Simulation summary

SOGGA predicts that Ni5Cr [Cmmm, no. 65] has a magnetic moment of 0.24 μB/atom. PET-OMat-S (machine-learned potential) predicts that AlRuZr4C2 [P-6m2, no. 187] has a lowest Γ-point phonon frequency excluding acoustic modes (imaginary reported as negative) of 52.73 cm^-1. r²SCAN gives K2VBr3F [Immm] (on the lattice of K2VCl3F) a lowest Γ-point phonon frequency excluding acoustic modes (imaginary reported as negative) of 43.35 cm^-1. r2SCAN+rVV10 gives RuOsMg2O8 [P2, no. 3] an atomic volume of 10.7 A^3/atom. LDA predicts that In2BP3 [I-4m2] has a calculated bandgap energy of 0.17 eV. WC gives AlB4N5 [Imm2, no. 44] an atomic volume of 6.7 A^3/atom. PBEsol gives CuAuSc2 [Fm-3m, no. 225] a DOS near E_F (about ±0.2 eV) of 0.705 states/eV per atom, a Fermi-surface average of v_F of 4.102 10⁵ m/s, a Drude plasma energy ħω_p averaged over directions of 4.369 eV and a direction-averaged resistivity scaling figure of merit (ρ_0λ) of 12.30 10⁻¹⁶ Ω m². PET-OMat-S (machine-learned potential) gives Ru2Ni3Ag [P4/mmm] a compression modulus of 187 GPa. r²SCAN gives Al4AsSb3 [R3m, no. 160] an electron effective mass of 0.14 mₑ. PBEsol predicts that Pt3NiRu4P4 [P-43m, no. 215] has an E_f of -0.51 eV atom⁻¹. r²SCAN gives AlAu [Pnma, no. 62] an atomic volume of 17.2 A^3/atom. HSE06 predicts that NbMoAg2Al4 [P-4m2] (on the lattice of NbMoCu2Al4) has a DOS near E_F (about ±0.2 eV) of 0.367 states/eV per atom. r²SCAN predicts that CaNi4S8 [R-3m] has an E_f of -0.61 eV atom⁻¹. SevenNet-0 (machine-learned potential) predicts that Fe5W [P-62m, no. 189] has an E_f of -0.03 eV atom⁻¹. PBEsol+D3(BJ) gives GaP [P42/mnm, no. 136] an atomic volume of 21.2 A^3/atom. Experimentally, GaP (F-43m) has a volume of 20.24 Å³/atom (diffraction). PBEsol gives InMg3Ni2Rh2 [Fmmm, no. 69] ((100) biaxial strain, ε = +1.5%) an atomic volume of 14.7 A^3/atom. r2SCAN+D3(BJ)-ATM gives GaAgFr2F6 [Fm-3m, no. 225] an ε(0) of 8.0. HSE06 gives Al5Ga3Sr2 [P-4m2, no. 115] a DOS near E_F (about ±0.2 eV) of 0.189 states/eV per atom. r²SCAN gives In2BN2As [P3m1, no. 156] a lowest Γ-point phonon frequency excluding acoustic modes (imaginary reported as negative) of -277.6 cm^-1. MACE-MPA-0 (machine-learned potential) predicts that CdSc2O4 [R3m, no. 160] has a compression modulus of 134 GPa. HSE06 predicts that Pt3ScLu2Li3Si3 [Imm2, no. 44] has an E_f of -0.98 eV atom⁻¹. HSE06 predicts that AlIn3As2Sb2 [Pmm2, no. 25] (uniaxial strain ε = +1% along [010]) has a calculated bandgap energy of 0.35 eV. PBEsol gives AlCu2BS4 [I-4, no. 82] (under biaxial strain of +1.6% in the (001) plane, other dimensions fixed) an E_strained − E_unstrained of 5.577 meV per atom and an average in-plane stress (σ_xx + σ_yy)/2 (tensile > 0) of 3.400 GPa. HSE06 predicts that ZnHg3MgTe5 [R3m, no. 160] has a calculated bandgap energy of 0.54 eV. WC gives BiScBa2O6 [Fm-3m, no. 225] a hole conductivity effective mass (directional harmonic mean) of 1.096 mₑ. HISS gives VTi2Si2 [P4/mbm, no. 127] (uniaxial strain ε = -0.5% along [110]) a calculated bandgap energy of 0.00 eV. r²SCAN predicts that cotunnite HfO2 (uniaxial strain ε = -2% along [010]) has a calculated bandgap energy of 3.74 eV. Experiment gives unstrained HfO2 (amorphous) a band gap of 5.7 eV (electron energy loss spectroscopy). SCAN+rVV10 predicts that Al3InN2As2 [Cm, no. 8] has an E_f of -0.56 eV atom⁻¹. r2SCAN+rVV10 gives Sc2Co3Ga [R-3m] an atomic volume of 13.7 A^3/atom. PBEsol predicts that SrCu2Al9 [P6/mmm] has a DOS near E_F (about ±0.4 eV) of 0.415 states/eV per atom. HSE06 gives AlHf2C [R-3m, no. 166] a lowest Γ-point phonon frequency excluding acoustic modes (imaginary reported as negative) of 135.7 cm^-1. PBEsol+D3(BJ)-ATM predicts that Ga2MgS4 [P-42m, no. 111] (remark: without LO-TO splitting) has an ω_max(Γ) of 375 cm^-1.